Computed values

| Crystal | Symmetry | Case | Theory | Volume [Å³/atom] | experimental value |
|---|---|---|---|---|---|
| cubic Y₆LuScO₂ | Fm3̄m | - | OFR2 | 23 | - |
| orthorhombic AgTlSe | Pnma | - | PET-OMAD-S (machine-learned potential) | 23 | volume 25.11 Å³/atom (diffraction) |
| La3LuS4F4 | Imm2 | - | r2SCAN meta-GGA | 19 | - |
| orthorhombic ZnCd₄SSe₄ | Imm2 | - | HSE06 hybrid DFT | 27 | - |
| rhombohedral LuH₂I | R3̄m | - | r2SCAN+D3(BJ) | 17 | - |
| monoclinic YHOSe | P2₁/m | -3% biaxial strain in the (001) plane | MACE-MPA-0+D3(BJ) (machine-learned potential) | 16 | - |
| PdAuAgCu | P4mm | - | r2SCAN+D3(BJ)-ATM+SOC | 15 | - |
| trigonal HfMoS₃Te | P3m1 | +0.8% biaxial strain in the (0001) plane | optPBE-vdW | 23 | - |
| Ru2RhAl3 | Cmmm | - | HSE06 hybrid DFT | 13 | - |
| hexagonal LaAlO₃ | P6₃/mmc | - | HSE06 hybrid DFT | 13 | LaAlO3 (Pm-3m): volume 11.08 Å³/atom (diffraction) |
| monoclinic MgCu₂InGaS₅ | Cm | - | r2SCAN meta-GGA | 20 | - |
| tetragonal ordered In₀.₈Al₀.₂P | I4̄ | - | DFT (PBEsol) | 24 | - |